DFT results

Task: estimate the HSE06 hybrid DFT result for AlInCu2O4 [P2/m, No. 10].
Answer: calculated smallest direct gap 2.660 eV

Q: What does HSE06+D3(BJ) give for Sn2SSe3 [C2/m]?
A: The calculated smallest direct gap is 1.290 eV.

Q: What does r2SCAN meta-GGA give for OsLaNaH6 [F-43m, No. 216]?
A: The calculated smallest direct gap is 3.065 eV.

Q: What does revPBE0 give for HfSe2 [R-3m, No. 166] (pressure: 0.5 GPa)?
A: The calculated smallest direct gap is 2.932 eV.
Experimentally, HfSe2 (1T, P-3m1) at ambient pressure has a smallest direct gap of 2.02 eV (reflectivity).

Task: estimate the HSE06 hybrid DFT result for AlGaK2O4 [I-4, No. 82].
Answer: calculated smallest direct gap 5.454 eV

Task: estimate the HSE06 hybrid DFT result for SrP4 [P2_1/c, No. 14].
Answer: calculated smallest direct gap 1.360 eV

Task: estimate the DFT (PBEsol) result for BiIn2LiI6 [R3, No. 146].
Answer: calculated smallest direct gap 1.377 eV

Task: estimate the rVV10 result for ZrS2 [P6_3mc, No. 186] (+3% [11-20] uniaxial strain, lateral dimensions fixed).
Answer: calculated smallest direct gap 1.279 eV